r²SCAN run on TcNi₂B₂ in Pmmm, orthorhombic finished: shear modulus = 111.9 GPa, Young's modulus = 298 GPa
r2SCAN+rVV10 run on AgBiTe₂ in R3̄m, rhombohedral finished: magnetic moment = 0.0 μB per atom
r²SCAN run on Mn3Be3C in Fd-3m, (111) surface finished: surface energy = 2.1 J/m²
r²SCAN run on wurtzite CuH finished: shear modulus = 37 GPa, Young's modulus = 100 GPa
r²SCAN run on TiNbWAu in P4/nmm, tetragonal finished: magnetic moment = 0.0 μB per atom
r²SCAN run on Y₃BO₃N₂ in Pmmm, orthorhombic finished: volume = 17 Å³ per atom
r²SCAN run on Ca₃HfO₅ in Pmma, orthorhombic, no spin finished: volume = 15 Å³ per atom
r2SCAN+rVV10 run on LaScC₂ in C2/m, monoclinic finished: formation energy = -0.4 eV per atom
r²SCAN run on Ba6Si in P-3m1 finished: magnetic moment = 0.0 μB per atom
r²SCAN run on NdHfAl₂ in R3̄m, rhombohedral finished: density = 7.16 g/cm³, energy above competing phases = 37 meV/atom, states at Fermi level = 0.51 per eV per atom
r2SCAN+U run on CuNb₂F₁₂ in P1̄, triclinic (remark: the magnetic order is undecided) finished: magnetic moment = 0.1 μB per atom
r2SCAN+U run on BaCoInO₄ in Pna2₁, orthorhombic finished: density = 5.35 g/cm³
r²SCAN run on RhTi4N3 in P63/mmc finished: energy above competing phases = 71 meV/atom, states at Fermi level = 0.44 per eV per atom
r²SCAN run on KNiSb in Cmcm, orthorhombic finished: formation energy = -0.2 eV per atom
r²SCAN run on Sc₆Ge in Pbcm, orthorhombic finished: formation energy = -0.2 eV per atom
GGA-PBEsol run on TbMo₂Fe₁₀ in Immm, orthorhombic finished: formation energy = 0.0 eV per atom
HSE06 run on FeNb₅O₁₄ in C2/m, monoclinic finished: calculated band gap = 3.4 eV
optB86b-vdW run on LaInS2 in I41/amd finished: volume = 27 Å³ per atom
r²SCAN run on RhSbTe in P213 finished: energy given off on taking up solid S = 0.39 eV per S atom, mass that the first step takes up as S = 6.9 %
r²SCAN run on ScGa₃O₃ in C2/m, monoclinic finished: volume = 14 Å³ per atom
r2SCAN+rVV10 run on chalcopyrite CdSnAs₂(103) surface finished: surface energy = 0.7 J/m²
r2SCAN+rVV10 run on LaBiSbO₆ in P2₁/c, monoclinic finished: volume = 15 Å³ per atom
HSE06 run on BC2N in R3m finished: calculated least direct gap = 7.24 eV
r²SCAN run on FeZn in P4/mmm, tetragonal finished: density = 8.04 g/cm³, cohesive energy = 3.08 eV/atom, states at Fermi level = 0.396 per eV per atom
r2SCAN+rVV10 run on Mn₂GeSe₅ in R3̄m, rhombohedral finished: density = 5.62 g/cm³, energy above competing phases = 36 meV/atom, cohesive energy = 3.63 eV/atom, states at Fermi level = 0.26 per eV per atom
r2SCAN+rVV10 run on WBi₃ in P3m1, trigonal finished: volume = 31 Å³ per atom
r²SCAN run on Sc₂WNiOs₄B₂ in P4/mbm, tetragonal, plane: (0 0 1), along: 1 0 0 finished: ideal shear strength of the (001) planes along a = 28.7 GPa, shear strain at the peak stress = 25 %
r²SCAN run on W₅RuCd in P4/nmm, tetragonal finished: density = 16.57 g/cm³, cohesive energy = 6.73 eV/atom, states at Fermi level = 0.298 per eV per atom
r²SCAN run on Ba₂Ge₂Bi in P4/mbm, tetragonal finished: density = 6.43 g/cm³, energy above competing phases = 128 meV/atom, cohesive energy = 3.51 eV/atom, states at Fermi level = 0.33 per eV per atom
r²SCAN run on Ba₃B₂Se₆ in R3̄c, rhombohedral finished: density = 4.50 g/cm³, energy above competing phases = 26 meV/atom, cohesive energy = 4.48 eV/atom
r²SCAN run on GaN in Pnma, orthorhombic, no spin finished: volume = 13 Å³ per atom; vs lab value: GaN (P63mc): volume = 11.52 Å³/atom (diffraction)
r²SCAN run on Os12Ir5B17 in P-6m2 finished: magnetic moment = 0.0 μB per atom